Calculated properties

HSE06+BSE run on SrGeNb2O8 in C2/m, biaxially strained by -2% in the (001) plane finished: binding energy E_bind of the lowest momentum-direct exciton = 1.222 eV, lowest bright exciton energy = 4.745 eV, refractive index n at 589 nm with electron-hole interaction = 1.931
vdW-DF3-opt2 run on Pd2AgGa in P4/mmm finished: density of electronic states g(E) within roughly 0.4 eV on either side of the Fermi level = 0.300 states/eV per atom
DFT (LDA) run on BaSeBr in Immm finished: average volume per atom = 33.9 Å3/atom
DFT (r2SCAN) run on AuPd2 in Immm, on the lattice of AuAg2 finished: density of electronic states g(E) within roughly 0.2 eV on either side of the Fermi level = 1.557 states/eV per atom, ⟨v_F⟩ = 2.440 10⁵ m/s
r2SCAN+D3(BJ)-ATM run on Ca2InSbO6 in C2/m, -1.6% biaxial strain in the (100) plane finished: theoretical minimum direct band gap = 3.281 eV; vs measured: unstrained Ca2InSbO6 (P21/c): band gap = 4.5 eV (powder, diffuse reflectance)
r2SCAN+D3(BJ)-ATM run on Mg2ZrTiO6 in C2/m finished: hole effective mass (harmonic mean over directions) = 1.118 mₑ
HSE06+D3(BJ) run on 4H-SnS2 in P6_3mc, -2.4% uniaxial strain parallel to [11-20] finished: theoretical bandgap = 2.00 eV; vs measured: unstrained SnS2 (4-layer polytype, P63mc): band gap = 2.22 eV (optical absorption)
AM05 run on GaAl3P3Sb in Amm2 finished: average volume per atom = 22.4 Å3/atom